Calculated properties

crystal; symmetry; case; observed; theory; result
HgTe; P3221; -; HgTe (F-43m): volume = 33.50 Å³/atom (diffraction); optB88-vdW; atomic volume 32.2 Å³ per atom
CsCl-type CoSi; Pm-3m; ε_biax = -2.25% in the (001) plane; -; MVS; theoretical band-gap energy 0.00 eV